At the PBE level, an isolated sheet of Nb1 S2 (bilayer, 0° twist, S atop Nb) shows a near-Fermi-level density of states (DOS, window half-width ≈ 0.2 eV) of 0.578 states/eV per atom. At the PBEsol level, LiMg (P-3m1) (2 + 2 superlattice) (remark: doubtful) shows a mean NN distance of 3.075 angstrom and an average bond length from Li to its 12 closest atoms of 3.097 angstrom. At the LDA level, Ge1 Mo1 Si1 (Cmcm) shows a cell volume per atom of 14 Å3/atom. At the HSE06@PBE level, an isolated sheet of Al2 Se1 Te1 (180°-twisted bilayer with Se in the hollow position) (remark: doubtful) shows an ionization energy of 5.5 eV. According to LDA, an isolated sheet of Cl2 In1 Y1 has a formation energy per atom of -1.3 eV atom⁻¹. According to PBE, Hg1 S1 Se1 Zn1 (R3m) (superlattice, 1/1 stacking) has a bulk modulus B_0 of 51 GPa. At the PBE+D4 level, an isolated sheet of Bi2 Se3 (parallel-stacked bilayer, Se on top of Se) shows a calculated lowest direct bandgap of 0.790 eV. At the PBE0@PBE level, an isolated sheet of O2 W1 (180°-twisted bilayer with O in the hollow position) shows an electron affinity of 4.2 eV. According to PBE, ferroelectric LiTaO3 (R3c) has a cell volume per atom of 11 Å3/atom. Experiment gives it a volume of 10.57 Å³/atom (293 K, diffraction). At the PBEsol level, Nb1 Ru4 Ta1 Ti2 (P4/mmm) (superlattice, 1/1 stacking) shows a density of 10.88 g/cm^3, a mean NN distance of 2.648 angstrom, an a of 3.060 angstrom, a c lattice constant of 12.62 angstrom, an average bond length from Nb to its 14 closest atoms of 2.897 angstrom and an average bond length from Ta to its 14 closest atoms of 2.867 angstrom. At the LDA level, a sheet of WSe2 (two layers, turned 180°, Se over a hollow) shows an interlayer binding energy E_b of the two sheets of 0.152 J/m². At the PET-MAD-S 1.6 (machine-learned potential) level, Ge1 Si1 Zr1 (Fdd2) shows a cell volume per atom of 17 Å3/atom. According to PBEsol, 2H-AlP has a cell volume per atom of 21 Å3/atom. At the MACE-MPA-0 (machine-learned potential) level, Co1 Cu3 Ni1 Pt1 (P3m1) (superlattice, 1/1 stacking) shows a bulk modulus B_0 of 166 GPa. According to rSCAN, S4 Se3 Te1 W4 (Pm) (remark: doubtful: it includes the strain energy of another functional's geometry) has a formation energy per atom of -0.7 eV atom⁻¹. According to PBEsol, Fe4 Ni2 Pd1 Pt1 (P4/mmm) (superlattice, 2/2 stacking) has a formation energy per atom of -0.1 eV atom⁻¹. At the LDA (VWN) level, Fe1 Ni3 Pt1 Y1 (P-6m2) shows a net magnetic moment μ of 0.6 μB per atom. At the PBE+D3 level, an isolated sheet of Cd2 Cl1 P1 (two monolayers stacked with a 180° twist, cadmium above chlorine) (remark: doubtful) shows a work function of 4.6 eV. According to r²SCAN, Cd1 Pb3 Se2 Te2 (P21/m) (superlattice, 2/2 stacking) has a CBM effective mass of 0.17 mₑ. According to PBE, Ti2HfSiS8 (Pmmm) (1 + 1 superlattice) has a near-Fermi-level density of states (DOS, window half-width ≈ 0.4 eV) of 0.185 states/eV per atom. According to PBEsol, InGa3As2P2 (Pm) (4 + 4 superlattice) has a density of 4.921 g/cm^3, a mean NN distance of 2.411 angstrom, an a of 5.651 angstrom, a unit-cell parameter b of 3.993 angstrom, a c lattice constant of 16.02 angstrom and a conventional unit cell angle β of 90.01 °. At the LDA level, Hf2S2TeSe (P2/m) (2 + 2 superlattice) shows a calculated VBM–CBM gap of 0.0 eV. At the PET-OMat-S (machine-learned potential) level, HfZrAlAsTe2 (P-4m2) (2 + 2 superlattice) shows a formation energy per atom of -0.8 eV atom⁻¹. According to LDA, a sheet of CoO2 (two layers, parallel, O over Co) has a net magnetic moment μ of 0.3 μB per atom. At the PBE+D3(BJ) level, an isolated sheet of Ge1 Pb1 Te2 Tl2 (remark: doubtful) shows a work function of 5.2 eV. At the PBE level, Mo1 N2 W1 (P-3m1) (superlattice, 1/1 stacking) shows a density of 12.61 g/cm^3, a mean NN distance of 2.183 angstrom, an a of 2.855 angstrom, a c lattice constant of 5.746 angstrom, an average bond length from Mo to its 6 closest atoms of 2.193 angstrom and an average bond length from W to its 6 closest atoms of 2.179 angstrom. According to PET-OMAD-S (machine-learned potential), Ga2 P1 Sb1 (Cm) has a formation energy per atom of -0.2 eV atom⁻¹. At the SCAN level, hexagonal close-packed Ir shows a near-Fermi-level density of states (DOS, window half-width ≈ 0.4 eV) of 1.080 states/eV per atom. At the MACE-MPA-0 (machine-learned potential) level, Ba1 Hf2 O6 Sr1 (P4/mmm) shows a cell volume per atom of 15 Å3/atom. At the PBEsol level, Mg1 S2 Zn1 (P3m1) shows a formation energy per atom of -1.1 eV atom⁻¹. At the PBE level, rutile VO2 (P42/mnm) shows a net magnetic moment μ of 0.3 μB per atom. At the PBE+D3(BJ) level, Pd1 Pt1 Se2 Te2 (P2/m) (superlattice, 1/1 stacking) shows a calculated VBM–CBM gap of 0.0 eV.